Simulation summary

O4 Si1 Zr1 (P312, no. 149) by MACE-MPA-0+D3(BJ) (machine-learned potential) → volume 24 Å³ per atom; vs experiment: O4 Si1 Zr1 (I41/amd): volume 10.90 Å³/atom (diffraction)
Nb1 O4 Ti1 (I-4m2, no. 119) by DFT (PBEsol) → volume 12 Å³ per atom
In1 N3 Sc2 (C2/m, no. 12), ordered, space group C2/m, 50% unlike pairs by PET-MAD-S 1.6 (machine-learned potential) → volume 12 Å³ per atom
Hg1 Mn1 S1 Se1 (Cm, no. 8), under biaxial strain of +1.5% in the (001) plane by PET-OMat-S (machine-learned potential) (remark: doubtful) → volume 27 Å³ per atom